Calculated properties

crystal, symmetry, system, theory, remark, result, measured
tetragonal La1 Nb1 O4, P4̄m2, pressure: 8 GPa, MACE-MPA-0 (machine-learned potential), doubtful, volume 12.1 A^3/atom, La1 Nb1 O4 (C2/c) at ambient pressure: volume = 13.95 Å³/atom (diffraction)
Zr3N2O3, Cmc21, +2% biaxial strain in the (100) plane, MACE-MPA-0 (machine-learned potential), -, volume 15.1 A^3/atom, -
Ge2SiN4, Cc, "-3% uniaxial strain along [010], other dimensions held", PBEsol, -, E_strained − E_unstrained 12.48 meV atom⁻¹; uniaxial normal stress (compression negative) -12.56 GPa, -
monoclinic O5 V2, C2/c, at the lattice parameters of Nb₂O₅, PBEsol, -, mean NN distance 1.699 angstrom; average of the 6 shortest interatomic distances from the V site 2.000 angstrom, -
trigonal Mo3 N6 W1 Zr2, P3m1, +2% (112̄0) biaxial strain, r²SCAN, -, lattice constant a 2.954 angstrom; length of lattice vector c 17.77 angstrom; density 9.288 g/cm^3; mean NN distance 2.210 angstrom; shortest bond length from N to its first coordination sphere 2.174 angstrom; distance from N to its farthest first-shell neighbor 2.369 angstrom, -
tetragonal ZrO₂, -, pressure: 2 GPa, PBE, -, volume 11.4 A^3/atom, ZrO2 (P42/nmc) at ambient pressure: volume = 11.16 Å³/atom (diffraction)
monoclinic Nb1 Ru2 Si2 Zr1, Pm, -1% (010) biaxial strain, r²SCAN, -, volume 15.2 A^3/atom, -
monoclinic O8 Si3 Sn1, C2/m, +2% [010] uniaxial strain, r²SCAN, doubtful: it includes the strain energy of another functional's geometry, E_strained − E_unstrained 9.084 meV atom⁻¹, -